Computed values

Q: What does DFT (LDA) give for Cu2GeSe3 in Cm (remark: doubtful: it includes the strain energy of another functional's geometry)?
A: The ΔE vs. Cc order is 51.82 meV/atom.

Q: What does DFT-PBE give for AuCuAl₄ in Cccm, no. 66 (-1.2% [100] uniaxial strain)?
A: The volume per atom is 16.2 A^3/atom.

Task: estimate the DFT (r2SCAN) result for Ba₃ZrTi₂O₉ in P4mm, no. 99 (-0.5% [001] uniaxial strain).
Answer: volume per atom 13.5 A^3/atom

Q: What does DFT-PBEsol give for HfCrFe2 in P4/mmm (-2.4% uniaxial strain along [001])?
A: The lowest optical-branch frequency at the BZ center (negative for an imaginary mode) is 108.3 1/cm.

Q: What does DFT-PBEsol give for Sr2Hg4CdIn in R-3m (+1.6% uniaxial strain along [1-100], other dimensions held)?
A: The ⟨d_NN⟩ is 3.184 Å, the minimum distance from In to its nearest neighbors is 3.220 Å and the longest In bond length in the first coordination shell is 3.733 Å.

Task: estimate the DFT (r2SCAN) result for titanium monosilicide (TiSi) in Cmmm, no. 65 (under 2.5 GPa).
Answer: mean density of states in a window of roughly ±0.2 eV centred on E_F 0.501 states/eV per atom

Q: What does GW (G₀W₀@PBE) give for NaBeSb in P63/mmc?
A: The computed minimum direct band gap is 2.157 eV.

Task: estimate the PW91 result for Cd₃MgSn₂O₈ in Pm, no. 6 ((100)-plane biaxial strain: +1%).
Answer: computed energy gap 0.94 eV

Task: estimate the PET-MAD-S 1.6 (machine-learned potential) result for ZrTa₂Nb₃N₆ in Cm, no. 8 (+0.75% [001] uniaxial strain).
Answer: elastic strain energy 0.795 meV/atom and σ (uniaxial, tension positive) 3.143 GPa

Q: What does SCAN give for ScBi₂FeO₆ in R3, no. 146 (-0.75% [0001] uniaxial strain) (remark: not the ground state)?
A: The maximum spin magnetic moment on a single atom is 4.100 μB.

Task: estimate the PET-OMat-S (machine-learned potential) result for GaNbCS in R3m.
Answer: G_H 58.88 GPa, modulus of elasticity (Hill average) 147.1 GPa, C11 259.5 GPa, C12 66.12 GPa, C13 28.71 GPa and C33 153.8 GPa

Q: What does DFT-PBE give for ZrTaMn in Imma, no. 74 ((010)-plane biaxial strain: -3%)?
A: The computed energy gap is 0.00 eV.

Task: estimate the DFT-PBEsol result for Zr₂HfCN₂ in P3m1, no. 156.
Answer: mean density of states in a window of roughly ±0.2 eV centred on E_F 0.293 states/eV per atom

Q: What does PBE0 give for GeIn₃SbSe₇ in P3m1, no. 156 ((0001)-plane biaxial strain: -1.5%)?
A: The computed minimum direct band gap is 1.675 eV.

Q: What does DFT (r2SCAN) give for ordered Hf₀.₇₅Zr₀.₂₅N in Imm2, no. 44?
A: The lattice parameter along the a axis is 3.147 Å, the length of lattice vector b is 10.86 Å, the cell length c is 5.453 Å, the density is 12.17 g/cm^3 and the ⟨d_NN⟩ is 2.256 Å.

Task: estimate the HSE06@PBE result for Al8P3As5 in Cm (Cm order with 54% unlike pairs).
Answer: computed energy gap 2.07 eV

Task: estimate the SevenNet-0+D3(BJ) (machine-learned potential) result for Zn₂NCl in P3m1, no. 156 (under biaxial strain of +3% in the (0001) plane, other dimensions fixed).
Answer: elastic strain energy 18.50 meV/atom and direction-averaged in-plane stress σ_ip (positive for tension) 5.422 GPa

Q: What does DFT (LDA) give for ordered In₀.₅Al₀.₅N in P3m1, no. 156 ((0001)-plane biaxial strain: -2%)?
A: The volume per atom is 12.3 A^3/atom.

Task: estimate the PET-OMAD-S+D3(BJ) (machine-learned potential) result for chalcostibite-type copper antimony diselenide.
Answer: formation enthalpy -0.15 eV atom⁻¹
Experiment gives it a formation enthalpy of -98.4 kJ/mol (at 298 K, by electromotive force measurements).

Q: What does SevenNet-l3i5 (machine-learned potential) give for CuCoNi₂ in F4̄3m, no. 216?
A: The C11 is 149.2 GPa, the C12 is 188.1 GPa and the C44 is 145.1 GPa.

Task: estimate the PET-OMat-S (machine-learned potential) result for MoRu₃ in Imm2, no. 44 (+1.5% [001] uniaxial strain).
Answer: elastic strain energy 3.440 meV/atom and σ (uniaxial, tension positive) 5.152 GPa

Q: What does PET-MAD-S 1.6+D3(BJ) (machine-learned potential) give for Ruddlesden-Popper distrontium titanate ((100)-plane biaxial strain: +0.75%)?
A: The elastic strain energy is 1.356 meV/atom and the direction-averaged in-plane stress σ_ip (positive for tension) is 2.136 GPa.

Q: What does DFT-PBE give for TiSnS₄ in Pc, no. 7 (remark: doubtful: it relaxed to a cell whose proportions differ from the given one's by over 8%)?
A: The volume per atom is 21.4 A^3/atom.

Q: What does revPBE give for Hf₂VWMn₄ in R3̄m, no. 166?
A: The net magnetic moment μ is 0.07 μB/atom.

Q: What does PBE+U give for Gd₂Re₂O₇Br₂ in C2/m, no. 12?
A: The formation enthalpy is -2.49 eV atom⁻¹.

Q: What does DFT-PBEsol give for HfZrGe₂O₈ in P422, no. 89 ((001)-plane biaxial strain: -1.2%)?
A: The strain perpendicular to the (001) plane is 0.747 %.

Task: estimate the DFT-PBEsol result for A15 Nb3Sn in Pm-3n.
Answer: density 9.088 g/cm^3, ⟨d_NN⟩ 2.706 Å, lattice parameter along the a axis 5.256 Å and Sn-site bond length averaged over the 12 nearest neighbours 2.938 Å
Experiment gives it a density of 8.92 g/cm³ (Cr3Si type, from X-ray cell, X-ray density) and a = 5.28 Å (Cr3Si type (cP8), Nb-rich side).

Task: estimate the GFN1-xTB (tight binding) result for TaWMo2Se8 in Pmm2 (+2.4% biaxial strain in the (010) plane, other dimensions held).
Answer: computed energy gap 0.00 eV

Task: estimate the PBE0@PBE result for Pb₃TeO₆ in Cmcm, no. 63.
Answer: computed minimum direct band gap 2.627 eV

Task: estimate the LDA (VWN) result for B82 Ni₂In (under 6 GPa) (remark: doubtful: the average over energy may be far from the value at the Fermi level itself, and can even change the other way).
Answer: mean density of states in a window of roughly ±0.2 eV centred on E_F 0.624 states/eV per atom

Task: estimate the vdW-DF2 result for W₂Mo₂S₇Se in Pm, no. 6 ((001)-plane biaxial strain: -0.8%) (remark: doubtful).
Answer: CBM effective mass 0.75 mₑ

Task: estimate the DFT-PBEsol result for a free-standing 2D crystal of Mo₂ReS₃Se₃ (biaxial strain ε_∥ = +0.75%) (remark: doubtful).
Answer: workfunction 4.06 eV